Calculated properties

When zinc blende CdTe in F-43m, no. 216 (at p = 1 GPa) is calculated with DD-r2SCANH, the calculated E$_g$^dir is 1.746 eV. Measurements on CdTe (F-43m) at ambient pressure find a band gap of 1.56 eV (bulk). We ran HISS on Cu$_2$HgSnS$_2$Te$_2$ in Fmm2, no. 42 (remark: doubtful) and found that its calculated E$_g$^dir is 0.772 eV. When CaCuTeF in P4/nmm, no. 129 (under biaxial strain of +0.75% in the (001) plane) is calculated with DFT-PBEsol, the calculated E$_g$^dir is 1.728 eV. When ScGaAlN$_3$ (scandium gallium aluminum nitride) in Imm2, no. 44 (under biaxial strain of -1% in the (001) plane) is calculated with DFT-HSE06, the calculated E$_g$^dir is 3.168 eV. We ran DFT-r2SCAN on brownmillerite Sr$_2$In$_2$O$_5$ (under biaxial strain of +2.4% in the (100) plane) and found that its calculated E$_g$^dir is 1.505 eV. When SrCaAg2P2 in P-3m1 is calculated with DFT-r2SCAN, the calculated E$_g$^dir is 0.593 eV. We ran B1WC on baddeleyite-type NbNO and found that its calculated E$_g$^dir is 2.895 eV. In experiments on NbNO (P21/c), the band gap is 2.1 eV (film). When CsK$_2$Cu$_3$As$_2$ (cesium potassium copper arsenide) in R-3m, no. 166 (at p = 2 GPa) is calculated with B3LYP, the calculated E$_g$^dir is 2.581 eV. We ran DFT-HSE06 on NaGeH3 in R3m and found that its calculated E$_g$^dir is 3.261 eV. We ran DFT-HSE06 on NiAs-type MgSe in P63/mmc and found that its calculated E$_g$^dir is 3.408 eV. When MgSe (zinc blende, F-43m) is measured, the band gap is 4.05 eV (300 K). We ran TASK on MgGaTlSe$_2$Te$_2$ in C2, no. 5 ([001], [010] shear strain component = +1.5%) and found that its calculated E$_g$^dir is 1.311 eV. We ran DD-r2SCANH on Li$_2$O (lithium oxide) in P4$_2$/mnm, no. 136 (Pnnm before geometry optimization) and found that its calculated E$_g$^dir is 6.893 eV. When Cd$_2$PbS$_2$Se in P1, no. 1 (at the lattice parameters of Cd$_2$HgS$_2$Se) is calculated with HLE16, the calculated E$_g$^dir is 1.864 eV. We ran evGW0@PBEsol on 2H delafossite AgAlO$_2$ and found that its calculated E$_g$^dir is 4.232 eV. We ran HISS on CdCN$_2$ in I-42d, no. 122 (under biaxial strain of +1.5% in the (100) plane) and found that its calculated E$_g$^dir is 4.781 eV, its elastic strain energy is 1.700 meV per atom and its mean biaxial stress (tension positive) is 1.111 GPa. When BiGaF$_6$ (bismuth gallium fluoride) in R-3, no. 148 (under biaxial strain of -1% in the (11-20) plane) is calculated with DFT-HSE06, the calculated E$_g$^dir is 6.624 eV, the elastic strain energy is 0.642 meV per atom and the mean biaxial stress (tension positive) is -0.580 GPa.